Within r2SCANh, chalcopyrite BeSiAs₂ (space group I4̄2d) is found to have a calculated bandgap of 1.76 eV.
Within r2SCAN+U, Cu2ZnNiO4 (space group C2/m) is found to have a highest magnetic moment on any atom of 1.64 Bohr magnetons, a saturation magnetization of 0.00 T and a ferromagnetic stabilization energy relative to the lowest competing magnetic order of -78 meV per magnetic atom.
Ba3Sr2Ge2N6 (space group C2/m) was studied in HSE06, where its volume equals 19.2 A^3/atom.
Within strained cells' stresses (r2SCAN+rVV10), PbPtSe3 (space group Pnma) (temperature: 600, bands: hse06, carriers: electrons, doping: 19) is found to have a longitudinal elastic modulus (AMSET input) of 76 GPa.
Within HSE06, AgZn2InTe4 (space group I-4) is found to have a calculated minimum vertical gap between the valence and conduction bands of 1.34 eV.
Within r²SCAN, YHS (space group P6̄m2) (carriers: holes, per-atom: 0.1) is found to have a superconducting T_c at 0.1 holes/atom (r2SCAN) of 10.5 K, a superconducting critical temperature T_c at a hole doping of 0.1 per atom (anisotropic theory, r2SCAN) of 10.7 K, an e-ph coupling parameter for 0.1 doped holes per atom using the r²SCAN functional of 0.72 and an ω_log (r2SCAN, 0.1 holes/atom) of 26.8 meV.
The (11-20) surface of In2Al3BiSb4 (space group R3m) was studied in r2SCAN+rVV10, where its surface energy σ equals 0.61 J m⁻².
CuZnTa2O7 (space group Pca21) was studied in r2SCAN+U, where its volume equals 11.3 A^3/atom.
Ta3W (space group Pm-3n) was studied in r²SCAN, where its enthalpy of formation equals 0.02 eV per atom.
CrN (space group P6₃/mmc) was studied in r²SCAN, where its volume equals 8.8 A^3/atom. Experiment gives CrN (Fm-3m) a volume of 8.92 Å³/atom (diffraction).
Mg₃BiN (space group P6₃/mmc) was studied in r2SCAN+rVV10, where its density equals 5.70 g/cm^3, its energy relative to the most stable decomposition products equals -33 meV/atom and its atomisation energy per atom equals 3.23 eV per atom.
B2 FeCo (100) was studied in r²SCAN, where its surface energy σ equals 2.97 J m⁻².
Cs₅SnAs₃ (space group Pnma) was studied in r2SCAN+rVV10, where its volume equals 40.5 A^3/atom.
Within HSE06, Cu2Ti3Nb2O12 (space group P21/c) (remark: without LO-TO splitting) is found to have a highest Γ-point phonon frequency of 944 cm⁻¹.
Within HSEsol, Ba₅Hf₄S₁₃ (space group I4/mmm) is found to have a calculated minimum vertical gap between the valence and conduction bands of 1.62 eV, a calculated SOC-corrected band gap of 1.24 eV, a density of 5.49 g/cm^3 and an energy relative to the most stable decomposition products of 19 meV/atom.
monazite-type YPO₄ was studied in r²SCAN, where its volume equals 11.3 A^3/atom. Measurements on YPO4 (I41/amd) find a volume of 11.94 Å³/atom (diffraction).
Within r2SCAN's bands with HSE06's correction to the gap (with spin-orbit coupling), In4Se5 (space group C2) (temperature: 600, carriers: electrons, doping: 19) is found to have a calculated SOC-corrected band gap of 1.01 eV.
NiCuBe₂ (space group Fm3̄m) was studied in r²SCAN, where its B_0 equals 174 GPa.
AuScO₂ (space group R3̄m) (wavelength: 193) was studied in HSE06 with independent particles, at long wavelengths, where its long-wavelength refractive index (HSE06-IPA) equals 2.37 and its static-limit birefringence Δn(0) at the HSE06 independent-particle level equals 0.277.
Within r²SCAN, PrCu₂Al₃ (space group P6/mmm) is found to have a B_0 of 103 GPa.
Cs₂CdGeTe₄ (space group C2/c) (temperature: 300) was studied in Boltzmann equation in PET-MAD, on a structure that the potential relaxed and DFT didn't, where its MLIP-predicted mean relative line width of the phonon modes at 300 K from the Peierls-Boltzmann equation equals 11.34 %.
Within r2SCANh, InAl2As3 (space group P-4m2) is found to have a volume of 24.5 A^3/atom.
HfZrCl₈ (space group C2) was studied in r2SCAN+rVV10, where its shear modulus μ equals 15 GPa and its modulus of elasticity equals 37 GPa.
Lu2SnC (space group R-3m) (spin-orbit: if heavy) was studied in the Boltzmann equation for a metal (on r2SCAN's electron-phonon coupling, with PBEsol's spin-orbit correction), where its ρ_ph(300 K) from r2SCAN with any SOC correction equals 73.56 uOhm cm, its lowest principal value of ρ_e-ph at 300 K from r2SCAN with any correction for spin-orbit interaction equals 53.83 uOhm cm, its resistivity anisotropy ρ_max/ρ_min (r2SCAN, with any spin-orbit correction) equals 5.12, its electron MFP at 300 K (r²SCAN, incl. SOC correction if any) equals 2.9 nm, its τ_Drude (300 K, r2SCAN, SOC-corrected where applicable) equals 3.0 fs and its r2SCAN resistivity of a square wire of width 8 nm at 300 K, including any spin-orbit correction equals 65.9 uOhm cm.